| formula | symmetry | system | method | remark | magnetization M [μ_B/atom] | measured |
|---|---|---|---|---|---|---|
| OsInO₄ | P2₁/c | - | PBEsol+SOC | - | 0.0 | - |
| Nd2Ir3Pt | R-3m | - | PBEsol+SOC | - | 1.0 | - |
| CsFeF₆ | R3̄m | on the lattice of CsOsF6 | HSE06 | - | 0.4 | - |
| Na3TiCo2O6 | C2/m | - | r2SCAN | - | 0.6 | - |
| AgCuAsO₄ | I4̄ | +4.5% shear strain between [100] and [001] | rev-vdW-DF2 | - | 0.1 | - |
| TaIrCoNi | I4̄m2 | - | r2SCAN | - | 0.4 | - |
| V6PdSb | Pm-3 | - | WC | - | 0.2 | - |
| ZrTiZn₄ | F4̄3m | - | HSE06 | - | 0.4 | - |
| rhombohedral LaFeO3 | R-3c | - | N12 | - | 0.5 | LaFeO3 (orthorhombic perovskite, Pnma): saturation moment per atom 0.0088 μB (single crystal, in a saturating field, weak ferromagnetic moment of canted antiferromagnet) |
| ScMnCuPt | F-43m | - | r2SCAN+SOC | - | 1.1 | - |
| FeN₂ | Pnnm | - | SCAN+rVV10 | doubtful: it relaxed to a cell whose proportions differ from the given one's by over 8% | 0.6 | - |
| Sr₂Fe₂OS₂Cl₂ | I4/mmm | +1% uniaxial strain along [001] | r2SCAN | - | 0.9 | - |
| CsRb₂MnO₄ | I4̄ | on the lattice of CsRb2ReO4 | HLE17 | - | 0.2 | - |
| SrRuO3 | I4/mcm | - | LDA | - | 0.3 | SrRuO3 (perovskite): saturation moment per atom 0.32 μB (approximate, ground state) |
| GdGaO3 | R-3c | - | TASK | - | 1.4 | - |
| Mn₂CoGa | F4̄3m | - | MS-PBEl | - | 2.0 | saturation moment per atom 0.505 μB (polycrystal, SQUID magnetometry at 5 K in 5 T) |